First-principles data

Within PBE+D3(BJ), ZrPtS$_2$Se$_2$ (C2/m) (+1% biaxial strain in the (100) plane, other dimensions held) is found to have a mean NN distance of 2.497 Å, a minimum first-shell coordination distance d$_{min}$ of Se of 2.561 Å and a longest center-to-vertex distance in the Se coordination polyhedron of 2.694 Å.
Within vdW-DF-cx, an isolated sheet of ScSbSeTe$_2$ is found to have a wavenumber of the lowest-lying optical phonon at the Brillouin zone centre (negative if imaginary) of 56.34 cm^-1.
Experiment gives AlAs (F-43m) a volume of 22.67 Å³/atom (diffraction). Within DFT (LDA), zinc-blende aluminum arsenide (F$\bar{4}$3m) is found to have an atomic volume of 22.4 Å3/atom.
Ta2Nb2ZrWN6 (P-6) was studied in DFT (LDA), where its density of states N(E) averaged over approximately E$_F$ ± 0.4 eV equals 0.139 states/eV per atom.